We ran r2SCAN-L on zinc silicate-II and found that its calculated largest gap near EF is 3.036 eV and its calculated energy gap between occupied and unoccupied states is 3.036 eV. Measurements on Zn2SiO4 (willemite, R-3) find a band gap of 5.4 eV.

We ran SCAN+rVV10 on Ga₄AlP₃As₂ [#160] and found that its calculated largest gap near EF is 1.527 eV and its calculated energy gap between occupied and unoccupied states is 1.527 eV.

We ran RS-DDH on wolframite-type magnesium molybdate and found that its calculated largest gap near EF is 4.684 eV and its calculated energy gap between occupied and unoccupied states is 4.684 eV. Experiment gives MgMoO4 (C2/m) a band gap of 4.97 eV (single crystal, optical absorption edge).

We ran MGGAC on HfTiSi₂O₈ [#71] and found that its calculated largest gap near EF is 2.070 eV and its calculated energy gap between occupied and unoccupied states is 2.070 eV.

When a Pb atom occupying an In lattice site (Pb_In) (site 1 of 2) in BaIn₂O₄ [#11] (1/8 substitution) is calculated with HSE (remark: doubtful: a missing or small moment may come from starting with too little spin, or none), the calculated largest gap near EF is 2.089 eV and the calculated energy gap between occupied and unoccupied states is 0.000 eV. Experimentally, undoped BaIn2O4 (monoclinic, P21/c) has a band gap of 2.8 eV (powder, diffuse reflectance).

We ran HSE06+D3(BJ) on 3R-indium monoselenide and found that its calculated largest gap near EF is 1.191 eV and its calculated energy gap between occupied and unoccupied states is 1.191 eV. Measurements on it find a band gap of 1.22 eV (modulated reflectance at room temperature).

When a vanadium atom occupying a Cu lattice site in chalcopyrite-type CuPN₂ (1/8 substitution) is calculated with B3LYP, the calculated largest gap near EF is 1.235 eV, the calculated energy gap between occupied and unoccupied states is 1.192 eV, the total spin moment per cell is 4 Bohr magnetons and the maximum site-projected spin moment is 2.956 Bohr magnetons.

We ran DD-r2SCANH on the neutral S vacancy (V_S) (site 6 of 7) in Cd₅Zn₃S₇Se [#156] (calculated in a cell of 48 atoms) and found that its calculated largest gap near EF is 2.191 eV and its calculated energy gap between occupied and unoccupied states is 2.191 eV.

We ran r2SCAN+rVV10 on Tl₂Cr₂PbO₈ [#166] and found that its calculated largest gap near EF is 2.134 eV and its calculated energy gap between occupied and unoccupied states is 2.134 eV.

We ran HISS on In substituting for Al in Al2Se3 [I41md] (1 in 16) and found that its calculated largest gap near EF is 3.669 eV and its calculated energy gap between occupied and unoccupied states is 3.669 eV. Measurements on undoped Al2Se3 (defect wurtzite, P63mc) find a band gap of 3.1 eV (300 K).

When a Sb atom occupying a P lattice site (Sb_P) in α-SrGeP₂O₈ (1/8 substitution) is calculated with DD-RSH-CAM, the calculated largest gap near EF is 8.165 eV and the calculated energy gap between occupied and unoccupied states is 8.165 eV.

When an Al atom occupying a Mg lattice site (Al_Mg) (site 1 of 3) in CaMg₅As₄ [#164] (1/35 substitution) is calculated with DD-RSH-CAM (remark: doubtful), the calculated largest gap near EF is 0.557 eV.

We ran HSE on a S atom occupying a P lattice site (S_P) (next to 1 Al, 1 Ga and 2 In) in In₃Ga₃Al₂P₈ [#25] (1/16 substitution) and found that its calculated largest gap near EF is 1.793 eV and its calculated energy gap between occupied and unoccupied states is 0.000 eV.

We ran HSE12s on AgZrPO₅ [#15] and found that its calculated largest gap near EF is 5.053 eV and its calculated energy gap between occupied and unoccupied states is 5.053 eV.

We ran HSE on a Cl atom occupying a Se lattice site (Cl_Se) (site 2 of 3) in Cd₅ZnSe₅Te [#143] (1/15 substitution) and found that its calculated largest gap near EF is 1.476 eV and its calculated energy gap between occupied and unoccupied states is 0.000 eV.

We ran HSE on kesterite-type CZTSe (remark: doubtful) and found that its calculated largest gap near EF is 0.795 eV. When it is measured, the band gap is 1.0 eV (kesterite, approximate value).